Task: estimate the r²SCAN+rVV10 result for La4Bi2O in P4/nmm.
Answer: density 7.90 g/cm3, E_compound − E_competing phases 53 meV/atom, cohesive energy (E_coh) 5.19 eV per atom and DOS(E_F) 0.80 per eV per atom

Q: What does HSE give for CdTi2O5 in Cmcm?
A: The computed band gap is 4.23 eV.

Q: What does the study of a defect (r²SCAN+rVV10, against HSE06's band edges, with one trapped carrier's self-interaction removed) give for the Bi_{Te} defect in Cd4BeTe5 in I-4?
A: The defect formation enthalpy at mid-gap E_F under the growth conditions most favourable to the defect is 0.97 eV and the ΔH_f of the defect at E_F = E_VBM + E_g/2 on its energetically preferred site, in its most favorable growth limit is 0.97 eV.

Task: estimate the r²SCAN+rVV10 result for the F_{i} defect in ordered Hg0.5Cd0.5Te in R3m.
Answer: binding energy for single-F insertion 2.27 eV, effective volume of one added fluorine atom -4.7 Å³ and change in total magnetization of the cell upon insertion of one F atom 0.00 μ_B

Q: What does r²SCAN give for Heusler Cu2MnSn?
A: The density is 8.38 g/cm3, the E_compound − E_competing phases is 71 meV/atom, the cohesive energy (E_coh) is 3.56 eV per atom and the DOS(E_F) is 0.25 per eV per atom.

Q: What does a hydrogen-like model (on r²SCAN's band mass) give for the Li_{Pb} defect in Pb2ZrTiO6 in I4mm (remark: a hydrogen-like estimate)?
A: The acceptor charge transition level referenced to the VBM is 0.00 eV and the distance of the deepest charge transition level from the closer band edge is 0.00 eV.

Task: estimate the r²SCAN+rVV10, averaged at 300 K result for LaAsO3 in P21/m.
Answer: mean hole effective mass m_h* 1.27 mₑ

Task: estimate the r²SCAN+rVV10 result for Wadsley–Roth Nb9VO25.
Answer: volume per atom 13.5 Å³/atom

Task: estimate the r²SCAN result for TbMn4Si2 in Cmmm.
Answer: density 6.61 g/cm3, E_compound − E_competing phases 21 meV/atom and DOS(E_F) 0.32 per eV per atom

Task: estimate the G0W0@r²SCAN result for CeTeO5 in C2/c.
Answer: computed minimum direct gap minus fundamental gap from G0W0, excluding exciton binding 0.08 eV

Q: What does r²SCANh give for Y2TlTe in Cmcm?
A: The density is 7.38 g/cm3 and the E_compound − E_competing phases is 5 meV/atom.

Task: estimate the r²SCAN result for ordered Ga0.75Al0.25N in Pm.
Answer: density 5.45 g/cm3, E_compound − E_competing phases 4 meV/atom and cohesive energy (E_coh) 4.80 eV per atom

Q: What does the study of doping limits (r²SCAN+rVV10, against HSE06's band edges) give for 15R-ZnS?
A: The n-type doping limit (E_CBM − E_F) is 0.27 eV and the p-type dopability limit above the valence band edge is -0.42 eV.

Task: estimate the r²SCAN result for C49 TiGe2.
Answer: magnetic moment 0.00 μB per atom

Q: What does HSE give for stannite Cu2ZnGeSe4 in I-42m?
A: The computed min. direct gap is 0.88 eV, the computed fundamental gap including spin–orbit effects is 0.80 eV, the density is 5.45 g/cm3 and the E_compound − E_competing phases is 7 meV/atom.
Experiment gives it a density of 5.54 g/cm³ (tetragonal stannite, calculated from X-ray cell). Experiment gives Cu2ZnGeSe4 (phase not stated) a band gap of 1.63 eV (direct). Experiment gives Cu2ZnGeSe4 (I-4) a band gap of 1.38 eV (powder, diffuse reflectance).

Q: What does r²SCANh give for Ba3Sr4O7 in Immm?
A: The computed min. direct gap is 3.65 eV, the density is 5.50 g/cm3 and the E_compound − E_competing phases is 37 meV/atom.

Task: estimate the r²SCAN+rVV10 result for CaGeSe2 in R-3m.
Answer: computed min. direct gap 1.62 eV

Task: estimate the r²SCAN result for MoRu7 in P-6m2.
Answer: shear modulus μ 196 GPa and elastic modulus (E) 490 GPa

Task: estimate the r²SCAN result for the cubic Lu2O3(111) surface.
Answer: specific surface energy 1.17 J m⁻²

Task: estimate the r²SCAN result for the Cd2Si2AsP3(11-1) surface in C2.
Answer: specific surface energy 0.76 J m⁻²

Q: What does r²SCAN+rVV10, against HSE06's band edges give for interstitial Cl in MgZn2Te3 in Cc?
A: The donor level below the CBM is 1.88 eV, the acceptor charge transition level referenced to the VBM is 0.71 eV and the distance of the deepest charge transition level from the closer band edge is 0.71 eV.

Q: What does r²SCAN+rVV10 give for Tb5Se6 in C2/m?
A: The density is 7.46 g/cm3, the E_compound − E_competing phases is 14 meV/atom and the DOS(E_F) is 0.30 per eV per atom.

Q: What does r²SCAN+rVV10 give for Sc5Hf5Si6 in Amm2?
A: The formation energy per atom is -0.80 eV per atom.

Task: estimate the r²SCANh result for BaCuS3 in P21.
Answer: formation energy per atom -1.07 eV per atom

Task: estimate the r²SCANh result for Sr24GaSb8O3(BO3)7 in P-6m2.
Answer: volume per atom 21.4 Å³/atom

Task: estimate the HSE result for zircon-type ZrSiO4.
Answer: magnetic moment 0.00 μB per atom

Task: estimate the HSE06 with spin-orbit coupling where it matters, at 300 K result for Ba2InAlO5 in P63/mmc.
Answer: m*_DOS,e (HSE06) 0.46 mₑ

Q: What does r²SCAN+D4 give for Pt2S3 in R-3m?
A: The density is 8.89 g/cm3, the E_compound − E_competing phases is 86 meV/atom and the DOS(E_F) is 0.20 per eV per atom.

Q: What does r²SCAN+rVV10 give for the (221) surface of Sc3GaO in Pm-3m (remark: perhaps lowered by a distortion)?
A: The specific surface energy is 1.64 J m⁻².

Task: estimate the r²SCAN result for HfTiCN in R3m.
Answer: bulk modulus K 264 GPa

Task: estimate the r²SCAN result for CaSiSbP in I212121.
Answer: magnetic moment 0.00 μB per atom

Q: What does PET-MAD, by classical dynamics give for Ni5Ge3 in C2/c (temperature: 1600)?
A: The mean linear thermal expansion coefficient from 300 to 1600 K by molecular dynamics with a universal interatomic potential is 21.9 ppm/°C.